- HgPd$_{2}$Zr$_{6}$ (space group I4/mmm, No. 139), (110) face: DFT-r2SCAN WF 3.84 eV
- dicalcium nitride (Ca$_{2}$N) (space group R-3m, No. 166), (01-18) face: r2SCAN+rVV10 WF 2.63 eV; vs lab value: Ca2N (R-3m): work function = 3.5 eV (photoemission)
- yttrium tetraboride (YB$_{4}$) (space group P4/mbm, No. 127), (221) face: DFT-r2SCAN WF 3.99 eV; vs lab value: YB4 (phase not stated): work function = 3.45 eV (1890 K, effective work function, approximate, thermionic emission)
- trinickel boride (Ni$_{3}$B) (space group Pnma, No. 62), (031) face, nonmagnetic calculation: DFT-r2SCAN WF 5.12 eV